First-principles data

compound & symmetry & case & functional & remark & result & measured \\
\hline
HfZr3O8 & Pmm2 & -2.4% uniaxial strain along [010] & RPBE & - & conduction-band effective mass 0.85 m_0 & - \\
HfTa2Nb2N5 & I4mm & under biaxial strain of -1.6% in the (001) plane & revTPSS & doubtful & average DOS within approximately ±0.2 eV of the Fermi level 0.323 states/eV per atom & - \\
2H-silicon carbide & P63mc & wurtzite-type initial configuration & DFT (PBE) & - & average volume per atom 10.5 Å3/atom & volume = 10.34 Å³/atom (diffraction) \\
MnCoNi2 & Pmmm & lattice parameters set to MnCoPt2 values & DFT-LDA & - & net spin moment 0.00 μB/atom & - \\
ScAlN2 & P3m1 & uniaxial strain ∥ [11-20]: -1.2% & DFT (PBEsol) & without LO-TO splitting & highest-frequency Γ mode without LO–TO splitting 668 cm⁻¹ & - \\
WMoO6 & - & 2D form & r2SCAN+SOC & doubtful & CBM depth below vacuum 6.85 eV & - \\
ScCu2GaO4 & P-3m1 & - & DFT (PBEsol) & - & heat of formation -1.90 eV per atom & - \\
BiSb3SeTe5 & Cm & -4.5% biaxial strain in the (100) plane & r2SCAN+rVV10 & - & theoretical bandgap energy 0.00 eV & - \\
ThCr2Si2-type LaPd2As2 & - & - & r2SCAN meta-GGA & - & lowest optical phonon frequency at Γ (imaginary shown as negative) 35.04 cm⁻¹ & - \\
PbSi4C3Ge2 & P3m1 & - & DFT (PBE) & - & average DOS within approximately ±0.2 eV of the Fermi level 0.170 states/eV per atom & - \\
CdZnTe2 & R3m & under biaxial strain of -1% in the (0001) plane & DFT (PBE) & without LO-TO splitting & highest-frequency Γ mode without LO–TO splitting 165 cm⁻¹ & - \\
InAl3Sb4 & R3m & - & DFT (PBE) & - & average volume per atom 31.6 Å3/atom & - \\
Cd3Zn3S5Se & Cm & - & Stillinger-Weber (force field) & - & Hill shear modulus 36.79 GPa; Young's modulus (Voigt–Reuss–Hill average) 93.97 GPa & - \\
LiGaO2 & Pna21 & - & DFT (PBE) & - & unit cell dimension a 5.459 Å; lattice parameter b 6.429 Å; cell length c 5.080 Å; ρ 4.048 g/cc; average nearest-neighbor distance 1.899 Å & a = 5.406, b = 6.38, c = 5.013 Å (beta, orthorhombic, Pna2_1 setting, X-ray powder diffraction, on the paper's own axes), density = 4.187 g/cm³ (orthorhombic, point group mm2, single crystal) \\
cubic perovskite lead metastannate & - & Pm-3m starting model & DFT (PBE) & - & heat of formation -1.32 eV per atom & - \\
HgZnCl4 & - & 2D form, lattice parameters set to HgZnBr4 values & DFT-LDA & - & CBM depth below vacuum 5.17 eV & - \\
chalcopyrite LiInSe2 & I-42d & - & LDA+U & - & theoretical direct band gap 1.511 eV & LiInSe2 (Pna21): band gap = 2.83 eV (300 K, UV-vis-NIR transmission) \\
rock-salt cesium fluoride & - & under biaxial strain of +1.5% in the (001) plane & PET-MAD-S 1.6 (machine-learned potential) & - & average volume per atom 27.9 Å3/atom & unstrained CsF (Fm-3m): volume = 27.11 Å³/atom (diffraction) \\
Ge7C & P-43m & - & DFT (PBE) & - & heat of formation 0.31 eV per atom & - \\
Sr2HfTiO6 & I4/m & under biaxial strain of -0.5% in the (001) plane & DFT (PBEsol) & - & average volume per atom 12.6 Å3/atom & - \\
ZrSiC2 & P3m1 & - & DFT (PBE) & doubtful & hole conductivity effective mass (directional harmonic mean) 1.196 m_0 & - \\
CoNi3Ge2Si2 & Pm & under biaxial strain of +2.4% in the (001) plane & DFT (PBEsol) & - & longest Ge bond length in the first coordination shell 2.834 Å; out-of-plane strain normal to (001) -2.365 % & - \\
ScCd4 & I4/m & - & DFT (PBEsol) & - & unit cell dimension a 6.713 Å; cell length c 4.559 Å; ρ 7.996 g/cc; average nearest-neighbor distance 2.935 Å; shortest Sc nearest-neighbour distance 3.082 Å; longest Sc bond length in the first coordination shell 3.135 Å & - \\
NbAg7 & Im-3m & - & DFT (PBE) & - & heat of formation 0.36 eV per atom & - \\